{"formula": "hexagonal Sc5Ga3", "sg": "P63/mcm", "xc": "optB86b-vdW", "volume [Å³ per atom]": 20.6}
{"formula": "B2 ScAg", "xc": "optB88-vdW", "volume [Å³ per atom]": 19.9, "observed": "volume 19.86 Å³/atom (diffraction)"}
{"formula": "cubic MnGa4", "sg": "Im-3m", "xc": "vdW-DF2", "enthalpy of formation [eV per atom]": -0.10}
{"formula": "lacunar spinel GaMo4S8", "sg": "F-43m", "case": "geometry optimized with r2SCAN", "xc": "PBE0", "calculated E_g [eV]": 1.56}
{"formula": "diaspore (aluminium oxyhydroxide)", "xc": "optB86b-vdW", "elastic constant C33 [GPa]": 263, "elastic constant C44 [GPa]": 93.4, "elastic constant C66 [GPa]": 126}
{"formula": "α-vanadium(V) oxide", "sg": "Pmmn", "xc": "AM05", "volume [Å³ per atom]": 14.2, "observed": "volume 12.65 Å³/atom (diffraction)"}
{"formula": "delafossite copper gallium oxide", "sg": "R-3m", "xc": "r2SCAN", "calculated minimum direct energy gap [eV]": 2.19, "observed": "CuGaO2 (Pna21): band gap 1.47 eV (powder, diffuse reflectance absorption edge)"}
{"formula": "CdCl2-type nickel(II) iodide", "xc": "PBEsol+U", "remark": "on the crystal relaxed again in that", "low-frequency dielectric constant": 7.1, "observed": "static permittivity 8 (in the basal plane, infrared reflectivity)"}
{"formula": "roaldite (tetrairon nitride)", "xc": "MACE-MPA-0 (a learned potential that was trained on PBE), at its own relaxed structure and not DFT's", "enthalpy of formation [eV per atom]": -0.04, "observed": "formation enthalpy -11.1 kJ/mol, or -0.023 eV/atom (γ', 298 K)"}
{"formula": "orthorhombic praseodymium scandate", "xc": "HSE06+D3", "remark": "4f levels left out", "calculated E_g [eV]": 6.17, "observed": "band gap 4.74 eV"}
{"formula": "NbSe3", "sg": "P21/m", "xc": "SCAN", "compression modulus [GPa]": 34}
{"formula": "trigonal TlAgSe2", "sg": "P-31m", "xc": "r2SCAN+D4", "volume [Å³ per atom]": 27.8, "observed": "volume 28.01 Å³/atom (diffraction)"}
{"formula": "perovskite potassium nickel trifluoride", "xc": "HSE06+D3", "site-resolved spin magnetic moment of Ni [μ_B]": 1.74, "observed": "ordered moment 2.2 μB (perovskite, for Ni)"}
{"formula": "tetragonal trinickel phosphide", "sg": "I-4", "xc": "revPBE", "enthalpy of formation [eV per atom]": -0.42, "observed": "formation enthalpy -50.2 kcal/mol (298 K)"}
{"formula": "gallium antimonide", "xc": "r2SCAN+D3", "elastic constant C33 [GPa]": 89.0, "elastic constant C44 [GPa]": 44.8, "elastic constant C66 [GPa]": 44.8, "observed": "C44 43.4 GPa"}
{"formula": "perovskite rubidium manganese trifluoride", "sg": "Pm-3m", "xc": "r2SCANh", "volume [Å³ per atom]": 15.0}
{"formula": "cubic FeV2O4", "sg": "Fd-3m", "xc": "revPBE", "unit-cell parameter a [Å]": 8.473, "observed": "a = 8.485 Å (cubic)"}
{"formula": "monoclinic InSb2S4Cl", "sg": "C2/m", "xc": "HSE06", "volume [Å³ per atom]": 25.6, "observed": "volume 24.32 Å³/atom (293 K, diffraction)"}
{"formula": "pyrite-type osmium ditelluride", "xc": "r2SCAN0", "calculated E_g [eV]": 1.40}
{"formula": "tetragonal dicobalt boride", "sg": "I4/mcm", "xc": "AM05", "volume [Å³ per atom]": 8.3, "observed": "volume 8.85 Å³/atom (diffraction)"}
{"formula": "tetragonal CeCu2Si2", "sg": "I4/mmm", "xc": "optB88-vdW", "remark": "in its own antiferromagnetic order", "net magnetization [μ_B/atom]": 0.00}
{"formula": "orthorhombic barium hydride", "sg": "Pnma", "case": "geometry optimized with r2SCAN", "xc": "RPA", "E_coh [eV per atom]": 2.77}
{"formula": "hexagonal Lu5In3", "sg": "P63/mcm", "xc": "r2SCAN+D3", "unit-cell parameter a [Å]": 8.778, "c-axis lattice parameter [Å]": 6.325}
{"formula": "tetragonal silver gallium telluride", "sg": "I-42d", "xc": "rVV10", "enthalpy of formation [eV per atom]": -0.23, "observed": "formation enthalpy -140.2 kJ/mol"}
{"formula": "double perovskite Ca2AlTaO6", "xc": "r2SCANh", "calculated E_g [eV]": 5.67}
{"formula": "MnPt", "sg": "P4/mmm", "xc": "BLYP", "volume [Å³ per atom]": 15.4, "observed": "volume 13.79 Å³/atom (diffraction)"}
{"formula": "MnWO4", "sg": "P2/c", "xc": "r2SCAN+D3", "remark": "D3 may have made this false; the highest of several in any direction; with HSE06's ε∞", "ω_LO(q → 0) [cm⁻¹]": 881}
{"formula": "α-silver gallium oxide", "sg": "R-3m", "xc": "r2SCAN+rVV10", "volume [Å³ per atom]": 11.8, "observed": "AgGaO2 (Pna21): volume 13.59 Å³/atom (293 K, diffraction)"}
{"formula": "orthorhombic caesium chromate", "sg": "Pnma", "xc": "PET-OMATPES (a learned potential that was trained on r2SCAN), at its own relaxed structure and not DFT's", "volume [Å³ per atom]": 21.3, "observed": "volume 20.71 Å³/atom (diffraction)"}
{"formula": "cadmium tin phosphide chalcopyrite", "case": "structure relaxed with r2SCAN+rVV10", "xc": "G0W0 and the Wannier-Mott model, for the lowest exciton, which may be dark or indirect", "remark": "with the binding by the Wannier–Mott model", "calculated opt. band gap [eV]": 1.16, "observed": "band gap 1.17 eV (chalcopyrite, 298 K, direct)"}
{"formula": "orthorhombic europium trifluoride", "xc": "RPBE", "remark": "it relaxed far from the starting structure", "unit-cell parameter a [Å]": 6.424, "unit-cell parameter b [Å]": 7.174, "c-axis lattice parameter [Å]": 5.175, "observed": "a = 6.623, b = 7.018, c = 4.396 Å (293 K, X-ray diffraction, on the paper's own axes)"}
{"formula": "bütschliite K2Ca(CO3)2", "xc": "optB88-vdW", "volume [Å³ per atom]": 13.6, "observed": "volume 13.83 Å³/atom (diffraction)"}